We ran r2SCAN meta-GGA on Zn₃BeS₂Te₂ in Amm2, No. 38 and found that its static dielectric constant κ is 10. We ran DFT (PBEsol) on ZnSr₂O₃ in Pnma, No. 62 (+1% (100) biaxial strain) and found that its static dielectric constant κ is 15. We ran DFT (PBEsol) on Sr₂SiO₄ in Fddd, No. 70 and found that its static dielectric constant κ is 9. When cubic spinel Zn2GeO4 in Fd-3m is calculated with DFT (PBEsol), the static dielectric constant κ is 13. In experiments on Zn2GeO4 (R-3), the static permittivity is 7.02 (polycrystal, infrared dispersion analysis).